Formula & Symmetry & Case & Method & Calculated electronic band gap [eV] & measured \\
\hline
Zn$_5$S$_3$SeTe(100) slab & Imm2, #44 & 3.9 Å slab & PBEsol & 1.78 & - \\
Cd2PI & P3m1 & (11-20) surface, 8.7 Å film & PBE0@PBE & 2.79 & - \\
B19 IrW(001) slab & Pmma, #51 & 9.7 Å slab & r2SCAN & 0.00 & - \\
hexagonal lanthanum(III) chloride & P6$_3$/m, #176 & - & HSE06 & 5.73 & band gap = 7.0 eV \\
Zn$_3$MgO$_4$(11$\bar{2}$0) slab & R3m, #160 & 4.8 Å slab & HSEsol & 3.40 & Zn3MgO4 (alloy, P63mc): band gap = 3.83 eV (film, optical absorption) \\
Be$_2$CaAs$_2$(11$\bar{2}$0) slab & P$\bar{3}$m1, #164 & 9.5 Å slab & HSE06 & 1.60 & - \\
BC8 germanium(110) slab & - & 7.3 Å film with H-terminated surfaces & LDA & 0.59 & - \\
BiPdRb$_2$As & Amm2, #38 & - & HSE06@PBE & 0.92 & - \\
Y$_3$LaN$_4$ & Pm$\bar{3}$m, #221 & - & PBEsol & 0.00 & - \\
GaSb (gallium antimonide) & - & (110)-oriented film, around 11 angstroms thick, outermost antimony swapped out for arsenic & PBE0@PBE & 1.51 & - \\
MgCaGe$_4$O$_{10}$ & P1, #1 & - & HSE06@PBE & 4.46 & - \\
hexagonal gallium(III) phosphide(11$\bar{2}$0) slab & - & 7.6 Å slab & HSE06@PBE & 2.44 & GaP (P63mc): band gap = 2.19 eV (nanostructure, film, 10 K, photoluminescence excitation) \\
TiSiCO$_6$ & P2, #3 & - & HSE06 & 5.44 & - \\
geikielite (magnesium metatitanate) & R$\bar{3}$, #148 & (0001) facet, 9.4 Å slab & PBE & 2.26 & bulk MgTiO3 (R-3): band gap = 3.7 eV (298 K) \\
NbTe₄W & - & freestanding sheet & HSE03 & 0.00 & - \\
perovskite MgGeO3 & Pnma & (001) surface, 9.9 Å film & PBEsol & 1.99 & bulk MgGeO3 (Pbca): optical gap = 5.68 eV (polycrystal, 295 K, diffuse reflectance) \\